Task: estimate the DFT-LDA result for a sheet of VSnSe4.
Answer: formation energy -0.39 eV per atom

Task: estimate the r²SCAN result for BaCuV2F11 [No. 87].
Answer: largest spin moment on one atom 1.270 μB

Q: What does r²SCAN give for MgCuPCl [No. 123]?
A: The density of states within about 0.2 eV of the Fermi level is 0.651 states/eV per atom.

Q: What does PBE0 give for K3ClI2 [P-3m1] (+2.4% biaxial strain in the (11-20) plane)?
A: The calculated band gap is 5.33 eV.

Task: estimate the GGA-PBEsol result for In2GaAlP4 [R3m].
Answer: electron effective mass 0.10 electron masses

Q: What does PBE+D3 give for cubic CsSnBr3 (at 0.5 GPa)?
A: The hole mass (harmonic mean over directions) is 0.044 m_e.

Task: estimate the GGA-PBE result for Ti2CN [No. 164] (under uniaxial strain of +1.5% in the [0001] direction).
Answer: volume 10.0 Å³ per atom

Task: estimate the GGA-PBEsol result for NiAl6 [No. 166].
Answer: density of states within about 0.2 eV of the Fermi level 0.398 states/eV per atom

Task: estimate the GFN1-xTB (tight binding) result for Nb4S5Se3 [No. 156] (under biaxial strain of +3% in the (0001) plane).
Answer: calculated band gap 0.00 eV

Experiment gives Ca (Fm-3m) a density of 1.55 g/cm³ (α, 300 K) and a = 5.57 Å (α, fcc, electrolytic).
Q: What does GGA-PBEsol give for α-Ca?
A: The density is 1.639 g/cm³, the mean distance to the nearest neighbour is 3.858 Å, the lattice constant a is 5.456 Å and the shortest distance from Ca to another atom is 3.858 Å.

Experimentally, unstrained PbZrO3 (Pbam) has an electronic permittivity of 4.8.
Q: What does GGA-PBEsol give for PbZrO3 [P4mm] (on the lattice of PbTiO3)?
A: The lowest optical phonon at the zone centre (negative if imaginary) is 66.19 cm⁻¹ and the mean electronic relative permittivity is 6.663.

Q: What does GGA-PBE give for CuIn [R-3m]?
A: The formation energy is 0.24 eV per atom.

Q: What does DFT-LDA give for a 2D sheet of Cr3Se4 (+2% uniaxial strain along the shortest lattice vector)?
A: The density of states within about 0.2 eV of the Fermi level is 0.466 states/eV per atom, the spin polarisation near the Fermi level is 90.49 %, the largest spin moment on one atom is 3.841 μB, the energy relative to the unstrained cell is 2.071 meV/atom and the uniaxial stress, positive in tension is 2.199 N/m.

Task: estimate the r²SCAN result for Pd3Fe2PtO8 [No. 2].
Answer: magnetic moment 0.69 μB per atom

Task: estimate the AM05 result for HfRu5N6 [No. 187] (remark: doubtful: it includes the strain energy of another functional's geometry).
Answer: formation energy 0.20 eV per atom

Task: estimate the GGA-PBE result for GeBiSbTe4 [No. 10].
Answer: formation energy 0.01 eV per atom

Task: estimate the GGA-PBEsol result for BiSi3 [No. 229] (under biaxial strain of +1% in the (001) plane).
Answer: density of states within about 0.2 eV of the Fermi level 0.549 states/eV per atom, energy relative to the unstrained cell 2.463 meV/atom and mean in-plane stress, positive in tension 2.028 GPa

Q: What does GGA-PBE give for Ti2VTa2C5 [No. 166] (under biaxial strain of +3% in the (0001) plane)?
A: The volume is 10.8 Å³ per atom.

When TiN (Fm-3m) is measured, the volume is 9.49 Å³/atom (diffraction).
Task: estimate the r2SCAN+rVV10 result for TiN.
Answer: volume 9.4 Å³ per atom

Q: What does MACE-MPA-0 (machine-learned potential) give for spinel ZnSc2O4?
A: The shear modulus (Hill average) is 70.01 GPa, the Young's modulus (Hill average) is 183.0 GPa, the elastic constant C11 is 224.4 GPa, the elastic constant C12 is 124.5 GPa, the elastic constant C44 is 87.81 GPa and the Poisson's ratio (Hill average) is 0.307.

Q: What does GFN1-xTB (tight binding) give for Nb2SSe3 [No. 156]?
A: The volume is 17.2 Å³ per atom.

Q: What does rev-vdW-DF2 give for Sn6N [No. 163] (remark: doubtful)?
A: The density of states within about 0.4 eV of the Fermi level is 0.552 states/eV per atom.

Task: estimate the GGA-PBEsol result for Ce2SrPbO6 [No. 146] (under biaxial strain of -3% in the (11-20) plane).
Answer: lattice constant c 14.57 Å, density 7.151 g/cm³, mean distance to the nearest neighbour 2.260 Å, shortest distance from Ce to its first shell of neighbours 2.175 Å, longest distance from Ce to its first shell of neighbours 2.284 Å and strain normal to the (11-20) plane 2.803 %

Task: estimate the r2SCAN+D3(BJ) result for Hf3ZrS5Se3 [No. 8] (under biaxial strain of +1% in the (100) plane).
Answer: electron effective mass 0.62 electron masses